DFT results

[DFT-HSE06] CaSbS2Br (C2/m): calculated band gap = 2.3 eV
[DFT-HSE06] sodium cuprate(III) (#12): calculated band gap = 2.5 eV
[DFT-r2SCAN] bismuth copper selenium oxide (#129): calculated band gap = 0.6 eV [expt.: band gap = 0.8 eV (tetragonal ZrCuSiAs type, powder, 300 K, UV-Vis diffuse reflectance)]
[DFT-HSE06] Ge₃Se₂S (#156): calculated band gap = 0.7 eV
[DFT-HSE06] antifluorite sodium monosulfide: calculated band gap = 3.6 eV
[DFT-HSE06] cubic potassium metaaluminate: calculated band gap = 4.6 eV
[DFT-HSE06] wurtzite-derived zinc silicon nitride: calculated band gap = 4.8 eV
[r2SCAN+U+rVV10] Bi₂CuFeO₆ (#146): calculated band gap = 0.5 eV
[GW (G0W0 from HSE06)] HgGa₂Se₃ (#51), start: HSE06: calculated band gap = 1.2 eV
[DFT-HSE06] Gd₃ScO₆ (#206): calculated band gap = 4.9 eV
[DFT-HSE06] tetragonal TlInTe2 (I4/mcm): calculated band gap = 0.9 eV [expt.: band gap = 0.86 eV (indirect)]
[DFT-HSE06] Fe₁₁O₁₂ (#2): calculated band gap = 1.7 eV